Simulation summary

reaction Ru(CH2CHCHCH2)(PhEt)* → Ru(CH2CHCHCH2)* + PhEt* on Ru(10-15), PhEt: ethylbenzene | RPBE//rev-vdW-DF2 (remark: this method puts whole depositions too far uphill) | reaction energy (each species adsorbed separately): -1.52 eV
thermally activated (plasma-free) ALD of Al₃Ta on Al₃Ta(110) with Al termination, half-cycles in the order Ta(CH₃O)₅, Al(CH₃)₃, doses: 10 Pa for 2 s then 100 Pa for 10 s, with 5 s purges | a mean-field microkinetic model on optB88-vdW//rev-vdW-DF2 (worse than guessing on published processes) (remark: this model missed its lab check; the model has no sink for the precursor's carbon, so any that stays limits growth; saturation is unsure, as dense layers rebuild the surface; the cycles deposit an excess of the co-reactant's metal, with solid Al2O3 favoured; the co-reactant alone keeps depositing its own metal) | net Al growth per cycle (400 °C): 2.8 atoms/nm² | net Ta growth per cycle (400 °C): 0.00 atoms/nm²
electron-attachment-induced CO loss from gas-phase W(CO)₃(N₂) giving W(CO)₂(N₂)⁻ | PBE0-D3(BJ)//ωB97X-D3(BJ) (remark: not checked against measurements) | thermochemical threshold energy at 0 K: 0.83 eV
gas-phase reaction Ni(CO)3(NMe3) → Ni(CO)2(NMe3) + CO | a collision-limit estimate on r²SCAN-D4//PBE0-D3(BJ) (remark: not checked against measurements) | log10 of an upper bound on the high-pressure rate constant in s⁻¹ (200 °C): 3.5 | log10 of an upper bound on the high-pressure rate constant in s⁻¹ (300 °C): 6.2 | log10 of an upper bound on the high-pressure rate constant in s⁻¹ (400 °C): 8.1
ZrO₂/SiO₂ gate stack on Si(001), mean line of the regular Si atoms inside the amorphous SiO2 on the channel's upper face in a stack | HSE06 ΔSCF (remark: one small model of the interface; the frozen core made Si's shifts 12% too large in test molecules; includes this model's interface dipole) | core-level Si 2p binding-energy shift (relative to the mean line inside the Si): 3.71 eV
polar orthorhombic Hf₀.₅Zr₀.₅O₂ with Ce substituting for 3.12% of the cations, unstressed, one Zr₁₆Hf₁₅CeO₆₄ SQS, uniform polarization inversion, SA-type oxygen displacement across the cation planes, Pbcm structure on the path | r²SCAN+rVV10 (remark: this method missed its lab check; real films switch at far lower fields) | intrinsic coercive field from the path's steepest slope (forward): 15.1 MV/cm | intrinsic coercive field from the path's steepest slope (backward): 15.1 MV/cm
θ-Al2O3 (C2/m), vacancy of Al, charge -2, spin 1/2, on the Al site with 4 O at a mean 1.77 Å, about Cs symmetry, nucleus: O with 2 Al at 1.89 to 1.90 Å, with the most spin | PBEsol on HSE06 geometries | isotropic ¹⁷O hyperfine coupling a: -28.7 MHz | axial ¹⁷O hyperfine coupling b (A∥ = a + 2b): -106 MHz | quadrupole coupling eQVzz/h of ¹⁷O: -11.7 MHz | net spin on the atom (in its Voronoi cell): 0.719 electrons
a-InGaO (In:Ga = 3:1), In atom (bonded to 5 O; 3.77 Å from the defect) at an O vacancy (charge 0; the missing O was bonded to 3 In; nearest metals In at 1.7 Å, In at 2.0 Å, In at 2.1 Å, In at 3.7 Å and In at 3.7 Å) | LAK on r²SCAN geometries (remark: such values missed their lab check, which had only other elements; a learned potential made the glass; the structure isn't a minimum in HSE06; it may ionize in a larger cell) | quadrupole coupling C_Q of ¹¹⁵In: 137 MHz
antipolar Pbca phase of HfO₂ with 9.38% Ti substitution on the cation sublattice, fully relaxed Hf₂₉Ti₃O₆₄ supercell, one special quasi-random structure | r²SCAN+rVV10 | volume per cation site: 32.40 Å³
Heusler LiPd₂Ge | r²SCAN (remark: the lattice has imaginary phonons at 295 K in one or more functionals) | lattice constant a: 6.025 Å; vs experiment: a = 6.008 Å (Heusler L21, 300 K, powder XRD)
clean Cu(111), reaction HfCp(NMe2)3 → Hf(NMe2)3* + C5H5* (HfCp(NMe2)3 = (cyclopentadienyl)tris(dimethylamido)hafnium), supercell area 0.88 nm², p_gas = 10 Pa | transition-state theory on r²SCAN+rVV10 (remark: this method missed its lab check on sticking probabilities; a lower path may exist; crowded by its periodic images; with estimated vibrations) | log10 of the prefactor of the reaction from the adsorbed state in s⁻¹ (250 °C): 12.0 | log10 of the rate constant of the reaction from the adsorbed state in s⁻¹ (250 °C): 1.0
free-standing (100) slab of tetragonal (P42/nmc) ZrO₂ with 8 cation layers, indexed to lattice parameters 3.6, 3.6 and 5.2 Å, both faces N-substituted, each with 1 × (2 N for 3 O) per 37 Å² cell | r²SCAN+rVV10 (remark: not checked against measurements; it may have no barrier to the lower form; only metastable) | surface energy (mean of both faces, relative to the crystal and free NH3 and H2O at 0 K): 3.73 J/m2 | energy relative to the bulk monoclinic (P21/c) phase and free NH3 and H2O at 0 K: 1149.7 meV per cation | energy above the lowest structure found for this film: 9 meV per cation | magnitude of the difference between its faces' vacuum levels: 0.00 eV
SiHI₂(ads) → SiI₂(ads) + H(ads) on CoSi(100) with mixed Co/Si termination | optB88-vdW//rev-vdW-DF2 (remark: the same calculation in rev-vdW-DF2 missed its lab check) | activation barrier from the adsorbed reactant: 0.03 eV
O vacancy near the HfO₂/SiO₂/Si₀.₇₅Ge₀.₂₅(001) interface (Si₀.₇₅Ge₀.₂₅ strained to Si), 2.6 Å into the amorphous SiO2 from interface 1, the upper (001) face of Si0.75Ge0.25 against SiO2, total charge +1, reaction: among the atoms of Si-H-Si, a step that breaks Si-H and forms O-H | r²SCAN (remark: one path at one site in one model; a more direct path may be much lower; not checked against measurements) | forward barrier: 2.52 eV | reverse barrier: 1.34 eV
the gas-phase dissociative ionization e⁻ + GeH2(NH3) → GeH(NH3) + H⁺ + 2 e⁻ | ωB97M-V//ωB97X-D3(BJ) (remark: not checked against measurements) | thermochemical threshold energy at 0 K: 16.46 eV
the gas-phase dissociative electron attachment e⁻ + Ir(hfac)(CO) → Ir(hfac)⁻ + CO, hfac: hexafluoroacetylacetonato | ωB97M-V//ωB97X-D3(BJ) (remark: not checked against measurements; spin-contaminated) | thermochemical threshold energy at 0 K: 1.05 eV